First-principles data

ZnGa$_6$SiN$_8$ (space group Pm), at 3 GPa
functional: PBE0@PBE
calculated bandgap energy: 3.95 eV

Zn$_4$S$_3$Te (space group Cm), -3% biaxial strain in the (001) plane
functional: DFT-LDA
calculated bandgap energy: 0.57 eV

FeAl (space group Pm-3m), -1% biaxial strain in the (001) plane
functional: GGA-PBEsol
calculated bandgap energy: 0.00 eV
experimental value: unstrained FeAl (Pm-3m): band gap 0 eV (metallic, no gap)

GaAlO3 (space group R-3), +2.4% uniaxial strain along [0001]
functional: GGA-PBE
calculated bandgap energy: 3.60 eV
experimental value: GaAlO3 (alloy, R-3c): band gap 6.45 eV (film, XPS energy-loss onset)

GeSiO$_4$ (space group Cmmm)
functional: GGA-PBEsol
calculated bandgap energy: 3.34 eV

GaAlAsSb (space group R3m), +2.4% biaxial strain in the (0001) plane, other dimensions held
functional: PBE+D4
calculated bandgap energy: 0.00 eV

PbGeTi$_2$O$_6$ (space group P4/mmm)
functional: HSE
calculated bandgap energy: 2.96 eV

Mg$_2$SbBr (space group R3m)
functional: PBE0
calculated bandgap energy: 0.97 eV